Calculated properties

We ran GLLB-SC on defect chalcopyrite HgGa2Se4 in I-4 (+3% uniaxial strain along [001], other dimensions held) and found that its hole mass (harmonic mean over directions) is 0.312 m_e.
We ran HSE on PdCo₂La₆ in P3̄1m, trigonal (33% unlike-species pairs, P3̄1m ordering) (remark: doubtful: it includes the strain energy of another functional's geometry) and found that its energy relative to the P-31m order with 67% unlike pairs is 17.80 meV/atom.
When Au₂Mo in Immm, orthorhombic is calculated with GGA-PBEsol, the formation energy is 0.29 eV per atom.
We ran HSE12s on Y6WO12 in R-3 (+1% uniaxial strain along [0001]) and found that its computed smallest direct gap is 4.887 eV.
We ran GGA-PBEsol on PbGe2SSe2 in P3m1 and found that its volume is 22.9 Å³ per atom.
When wurtzite-stannite Cu₂MgSiSe₄ (+1% [010] uniaxial strain) is calculated with MN12-SX, the computed smallest direct gap is 2.221 eV.
When Na2PdBr6 in R-3 is calculated with LDA, the volume is 25.0 Å³ per atom.
When USb₂ in P4/nmm, tetragonal is calculated with HSE (remark: not the ground state), the density of states within about 0.2 eV of the Fermi level is 0.299 states/eV per atom, the spin polarisation near the Fermi level is 6.32 % and the largest spin moment on one atom is 2.041 μB. Experimentally, it has an ordered moment of 1.9 μB (ZrSiS type, for U).
We ran GGA-PBEsol on MgCdZn3Se5 in Imm2 and found that its formation energy is -0.74 eV per atom.
When Zr2GeC MAX phase in P63/mmc (+0.75% biaxial strain in the (0001) plane) is calculated with GGA-PBEsol, the volume is 16.3 Å³ per atom.
We ran GFN1-xTB (tight binding) on MoV₃C₄ in P4/mmm, tetragonal and found that its elastic constant C44 is 87.84 GPa, its Poisson's ratio (Hill average) is 0.286, its longitudinal speed of sound in a polycrystal is 7.537 km/s, its transverse speed of sound in a polycrystal is 4.128 km/s and its elastic Debye temperature is 659.6 K.
When C₄H₉NO₂Se in P1̄, triclinic (under an applied pressure of 6 GPa) is calculated with r2SCAN+D3(BJ), the lattice constant a is 4.902 Å, the lattice constant b is 5.315 Å, the lattice constant c is 10.73 Å, the density is 2.424 g/cm³, the mean distance to the nearest neighbour is 1.150 Å and the shortest distance from C to its first shell of neighbours is 1.080 Å.
When Bi₄In₂CuAu in P3m1, trigonal is calculated with r²SCAN, the lattice constant a is 4.527 Å, the lattice constant c is 12.39 Å, the density is 10.01 g/cm³, the mean distance to the nearest neighbour is 2.926 Å, the shortest distance from In to its first shell of neighbours is 2.916 Å and the longest distance from In to its first shell of neighbours is 3.489 Å.
When SnZn₃O in Pm3̄m, cubic is calculated with HSE, the density of states within about 0.2 eV of the Fermi level is 0.270 states/eV per atom.
We ran HSE on Hg2PoTe in P4/mmm (remark: without LO-TO splitting) and found that its highest zone-center phonon is 100 cm⁻¹.
We ran r2SCAN+SOC on PbTh in R3̄m, rhombohedral and found that its volume is 30.3 Å³ per atom. In the lab, PbTh (I41/amd) shows a volume of 29.15 Å³/atom (diffraction).
We ran HSE06+BSE on MgP2O6 in P-31m (on the lattice of MgAs2O6) and found that its binding energy of the lowest direct exciton is 0.584 eV, its energy of the lowest bright exciton is 5.383 eV and its refractive index at 589 nm with excitons is 1.810. As measured, unstrained MgP2O6 (amorphous) has a refractive index of 1.4974 (at 546.1 nm).
We ran r2SCAN-L on Rh₂CrAg in P4/mmm, tetragonal and found that its density of states within about 0.2 eV of the Fermi level is 1.049 states/eV per atom and its mean Fermi velocity is 3.915 10⁵ m/s.
When AmO₂ in I4₁/amd, tetragonal is calculated with PBEsol+U, the largest spin moment on one atom is 5.357 μB.
When Cu₂AgSbTe₄ in I4̄2m, tetragonal is calculated with GGA-PBEsol, the formation energy is 0.00 eV per atom.
We ran r²SCAN on MoCu₂O₄ in Fd3̄m, cubic and found that its volume is 11.3 Å³ per atom.
When Fe₅B₂Si in I4/mcm, tetragonal (uniaxial [100] strain of +2.4%, laterally clamped) is calculated with r²SCAN, the mean distance to the nearest neighbour is 2.111 Å, the shortest distance from B to its first shell of neighbours is 1.853 Å and the longest distance from B to its first shell of neighbours is 2.275 Å.
When Ga₃Fe₄Si in Im3̄m, cubic is calculated with GGA-PBEsol, the volume is 11.2 Å³ per atom.
When NaKRbAs in P6₃mc, hexagonal is calculated with LC-ωPBE, the computed band gap is 4.71 eV.
When IrCo₂TiSi₅ in P3m1, trigonal (+0.5% isotropic strain within the (0001) plane) is calculated with HSE, the density of states within about 0.2 eV of the Fermi level is 0.342 states/eV per atom.
We ran MGGAC on O1-NiO₂ in P3̄m1, trigonal (+1.6% [11̄00] uniaxial strain) (remark: doubtful) and found that its electron effective mass is 0.92 electron masses.
We ran r²SCAN on Al₃InSbAs₃ in Pmm2, orthorhombic and found that its bulk modulus is 66 GPa.
We ran PBEsol+D3(BJ) on BaSrCa2Zn2N4 in Amm2 (remark: doubtful: it includes the strain energy of another functional's geometry) and found that its formation energy is -0.65 eV per atom.
We ran r²SCAN on BiAu₃Se₄ in I4̄2m, tetragonal (using the Ag₃BiSe₄ cell parameters) and found that its mean distance to the nearest neighbour is 2.613 Å and its mean distance from the Au site to its 4 nearest neighbours is 2.586 Å.
When Ga8P7Sb in I-42m (-1.6% biaxial strain in the (001) plane) is calculated with mTASK, the computed smallest direct gap is 2.328 eV.
When TlU₂Se₆ in Immm, orthorhombic (+3.6% isotropic strain within the (001) plane) is calculated with CHGNet 0.3.0 (machine-learned potential) (remark: doubtful: it relaxed to a cell whose proportions differ from the given one's by over 8%), the volume is 28.0 Å³ per atom. As measured, unstrained TlU2Se6 (Immm) has a volume of 26.97 Å³/atom (100 K, diffraction).
When TaSrO₂ in C2/m, monoclinic (using the CaTaO₂ cell parameters) is calculated with OFR2 (remark: doubtful), the mean Fermi velocity is 6.389 10⁵ m/s.